Computed values

* PbSi$_3$C$_3$Sn in P3m1: SevenNet-l3i5 (machine-learned potential) (remark: doubtful: it relaxed to a cell whose proportions differ from the given one's by over 8%) K$_0$ 100 GPa
* Sn$_3$Ge$_3$N$_8$ in Pm: SevenNet-l3i5+D3(BJ) (machine-learned potential) K$_0$ 99 GPa
* V$_5$Ta$_2$TiC$_4$ in P3m1: SevenNet-l3i5 (machine-learned potential) K$_0$ 200 GPa
* GaIn$_2$P$_3$ in P3m1: PBEsol K$_0$ 71 GPa
* body-centered cubic elemental lithium: MACE-MPA-0 (machine-learned potential) K$_0$ 17 GPa [lab value: bulk modulus 11.8 GPa (298 K, isothermal)]
* AlIn$_3$O$_6$ in R32, R3 atomic arrangement with 38% mixed pairs: SevenNet-0 (machine-learned potential) K$_0$ 161 GPa
* AlYO3 in P3m1: PBE K$_0$ 75 GPa [lab value: AlYO3 (Pnma): bulk modulus 204 GPa (room-temperature measured value quoted from Poirier)]
* InGaAs2 in P3m1: PBEsol K$_0$ 60 GPa
* WMo$_2$Zr$_3$N$_6$ in P3m1: SevenNet-l3i5 (machine-learned potential) K$_0$ 278 GPa
* SnGeO$_4$ in I$\bar{4}$m2: MACE-MPA-0 (machine-learned potential) K$_0$ 148 GPa
* B2 CoAl in Pm-3m: PBE K$_0$ 180 GPa [lab value: bulk modulus 162 GPa]
* Fe in Fm-3m: PBEsol (remark: doubtful) K$_0$ 320 GPa [lab value: Fe (Im-3m): bulk modulus 169.8 GPa (293 K, soft iron)]